First-principles data

When RbNbO3 (space group Pm-3m) (on the lattice of KNbO3) is calculated with GW (G0W0@PBE), the calculated smallest direct gap is 2.861 eV.
When an atomically thin sheet of SeTeW (at the lattice parameters of TiSeTe) is calculated with DFT-LDA, the calculated smallest direct gap is 0.741 eV.
We ran LAK on stannite-type Cu2GeTe4Zn (remark: doubtful: the gap is so narrow that the bands may be crossed or inverted) and found that its calculated smallest direct gap is 0.149 eV.
When O3PbTi (space group Pm-3m) (at the lattice parameters of PbZrO3) is calculated with GW (G0W0@LDA), the calculated smallest direct gap is 2.715 eV.
We ran GW (G0W0@LDA) on AlGaN3Y (space group P3m1) (at the lattice parameters of InGaAlN3) and found that its calculated smallest direct gap is 3.186 eV.
When O2Si (space group Pna21) (+1.5% uniaxial deformation along [001]) is calculated with HSE06@PBE, the calculated smallest direct gap is 7.375 eV. In experiments on unstrained O2Si (P42/mnm), the optical gap is 8.75 eV (single crystal, 290 K, optical absorption threshold).
When rock-salt BrLi is calculated with HSE06@PBE, the calculated smallest direct gap is 6.162 eV. Experimentally, BrLi (Fm-3m) has a band gap of 7.9 eV.
When HfOS3Sn (space group Cm) (+2.4% uniaxial deformation along [010]) is calculated with HSE06@PBE, the calculated smallest direct gap is 1.479 eV.
When Nb2O5 (space group I4/mmm) (P = 5 GPa) is calculated with optB88-vdW, the calculated smallest direct gap is 1.123 eV. In experiments on Nb2O5 (orthorhombic, Pbam) at ambient pressure, the band gap is 3.5 eV.
When ordered In0.5Al0.5As0.5Sb0.5 (space group P3m1) (at the lattice parameters of InAlPSb) is calculated with DFT (PBEsol) (remark: doubtful: the gap is so narrow that the bands may be crossed or inverted), the calculated smallest direct gap is 0.143 eV.
When ordered Ge0.25Si0.75C (space group P3m1) (-0.75% uniaxial deformation along [0001]) is calculated with HSE06@PBE, the calculated smallest direct gap is 4.342 eV.
When A-type La2O3 (+2% (0001) biaxial strain) is calculated with revPBE, the calculated smallest direct gap is 4.059 eV. Measurements on La2O3 (C-form, Ia-3) find an optical gap of 5.6 eV (film, onset of strong absorption, UV absorption edge).
When AsBaLi (space group P-6m2) is calculated with HSE06 hybrid DFT, the calculated smallest direct gap is 1.226 eV.
We ran DFT (PBE) on an atomically thin sheet of ordered Sn0.5Ge0.5Se (+3.2% in-plane uniaxial strain perpendicular to the shortest lattice vector, other dimensions fixed) and found that its calculated smallest direct gap is 1.311 eV.
When an atomically thin sheet of GeHgSe2 is calculated with HSE06 hybrid DFT (remark: doubtful: the step to a band edge, which was taken from another method's bands, may not hold here), the calculated smallest direct gap is 0.613 eV.
We ran DFT (PBEsol) on Sr2BiTaO6 (space group Pmm2) (at 4 GPa) and found that its calculated smallest direct gap is 2.199 eV.
We ran HSE06@PBE on ordered W0.75Mo0.25O3 (space group I4mm) (+1% (001) biaxial strain, out-of-plane dimension fixed) and found that its calculated smallest direct gap is 1.975 eV.
We ran HSE06 hybrid DFT on Ba2ZrSnO6 (space group Fm-3m) and found that its calculated smallest direct gap is 5.413 eV. When BaZr0.5Sn0.5O3 (alloy, Pm-3m) is measured, the band gap is 4.2 eV (UV-vis diffuse reflectance at room temperature).
We ran DFT (PBE) on TiZr3O8 (space group Pmm2) (on the lattice of HfZr3O8) and found that its calculated smallest direct gap is 2.589 eV.
We ran HSE06@PBE on InAl5N6 (space group R32) and found that its calculated smallest direct gap is 3.292 eV.
We ran GLLB-SC on a sheet of SnSSe (+2.4% uniaxial strain along a shortest lattice vector, other dimensions held) and found that its calculated smallest direct gap is 2.290 eV.
We ran r2SCAN meta-GGA on Li3As (space group P63/mmc) and found that its calculated smallest direct gap is 2.324 eV.
When ordered Sn0.1Si0.4Ge0.5 (space group Cm) is calculated with revPBE, the calculated smallest direct gap is 0.262 eV.
When a sheet of Mo2Se3S is calculated with r2SCAN meta-GGA, the calculated smallest direct gap is 1.574 eV.
When ordered Mg0.4Hg0.6Te (space group Imm2) (sheared by +2.25% between the [100] and [010] axes) is calculated with PBE0@PBE, the calculated smallest direct gap is 1.725 eV.
When an atomically thin sheet of ordered InCl0.5Br0.5 is calculated with HSE06@PBE, the calculated smallest direct gap is 3.135 eV.
When BaO6PbZr2 (space group Pmm2) (-1.5% (010) biaxial strain) is calculated with optB88-vdW, the calculated smallest direct gap is 3.673 eV.
We ran GFN1-xTB (tight binding) on ordered Ge0.25Si0.75 (space group R3m) (+1.2% (0001) biaxial strain) and found that its calculated smallest direct gap is 0.884 eV.
We ran HSE06@PBE on ordered Sn0.125Si0.875 (space group P-43m) (+1.5% uniaxial deformation along [110]) and found that its calculated smallest direct gap is 0.647 eV.
We ran HSE06@PBE on Al3Ta3N8 (space group Pm) (-0.75% biaxial strain in the (001) plane) and found that its calculated smallest direct gap is 3.740 eV.
We ran HSE06@PBE on HfS7SeSn3 (space group P3m1) (P = 4.5 GPa) and found that its calculated smallest direct gap is 1.827 eV.
We ran HSE06@PBE on ordered Na0.5Li0.5BiO3 (space group R32) and found that its calculated smallest direct gap is 1.499 eV.